## HePd7Al12 (P3m1, #156), spin-restricted
r2SCAN meta-GGA results
formation energy: -0.61 eV/atom

## zirconium monosilicide (P21/c, #14), spin-restricted
r2SCAN meta-GGA results
ρ: 5.34 g/cm³
E_coh per atom: 5.83 eV/atom
density of states at the Fermi level: 0.385 per eV per atom
measured: ZrSi (B27 orthorhombic, Pnma): density = 5.56 g/cm³

## BeSiSb2 (I-42d)
HSE06 hybrid DFT results
formation energy: 0.01 eV/atom

## Ba2Ca3Si2N6 (P-1), (011) surface
r2SCAN meta-GGA results
remark: perhaps lowered by a distortion
surface energy per unit area: 0.72 J m-2

## Ba3V2O8 (R-3m)
HSE06 hybrid DFT results
calculated band gap Eg: 5.38 eV
measured: optical gap = 3.57 eV (powder, diffuse reflectance edge)

## CuNi4O5 (copper nickel oxide) (I4/m, #87)
r2SCAN+U results
ρ: 6.80 g/cm³
formation energy ΔEcp relative to the most competing phases: 35 meV atom⁻¹

## Ni15VSi8O32 (R-3m, #166)
HSE06, on the structure from r2SCAN+U, of the electrons alone, at long wavelengths results
n_HSE06: 1.953
birefringence at the HSE06 level: 0.005

## BaLa8 intermetallic (I4/mmm, #139)
r2SCAN+rVV10 results
bulk modulus B: 21 GPa